First-principles data

When Pt5NiCu6 (Immm) is calculated with PBEsol+DMFT, the largest lasting moment of a d shell in the paramagnet is 0.608 μB, the largest instantaneous moment of a d shell is 1.032 μB and the mass enhancement of the quasiparticles is 1.281. When Si incorporated on the Al sublattice (site 1 of 2) in Ta2Ru5Al3 (P-1) (substitution level 1/9) is calculated with mBEEF, the density of states within about 0.4 eV of the Fermi level is 0.323 states/eV per atom. When a neutral Cd vacancy (site 5 of 7) in Cd7ZnSe5Te3 (P3m1) (48-atom cell, from the pure elements) is calculated with DFT-r2SCAN, the defect formation energy is 3.3 eV. We ran HSE12s on a nanosheet of ScInSnF6 (P3) (1 ML) and found that its computed smallest direct gap is 4.860 eV. When Ca4Cu2S5O (C2/m) is calculated with DFT-HSE06 (remark: doubtful), the computed band gap is 0.2 eV. When the (110) chalcopyrite ZnSnN2 surface (film thickness 6.7 Å) is calculated with DFT-r2SCAN, the ionization potential is 5.6 eV. We ran DFT-r2SCAN on the (111) AuCu3-type YbIn3 surface (film thickness 13.2 Å) and found that its mean distance to the nearest neighbour is 3.228 Å and its shortest distance between two atoms is 3.203 Å. When the neutral P vacancy in a sheet of AuPS2 (32-atom cell, μi = μi(pure element)) is calculated with DFT (LDA) (remark: doubtful: it includes the strain energy of another functional's geometry), the defect formation energy is 1.0 eV. When In3GaAl2P6 (C222) is calculated with DFT-PBEsol, the hole mass (harmonic mean over directions) is 0.223 m_e and the median energy of the optical transitions is 4.195 eV. We ran DFT-r2SCAN on the (001) CuZn2P2O8 surface (P-1) (film thickness 6.1 Å) and found that its largest spin moment on one atom is 0.684 μB. When RaMgPH (P3m1) is calculated with r2SCAN+rVV10, the computed band gap is 2.3 eV. We ran DFT-r2SCAN on Ba2CoWO6 (Fm-3m) and found that its density of states within about 0.4 eV of the Fermi level is 0.322 states/eV per atom, its spin polarisation near the Fermi level is -99.89 % and its largest spin moment on one atom is 2.696 μB. As measured, it has an ordered moment of 2 μB (cubic double perovskite, rock-salt ordered, powder, for Co, 2 K, neutron diffraction).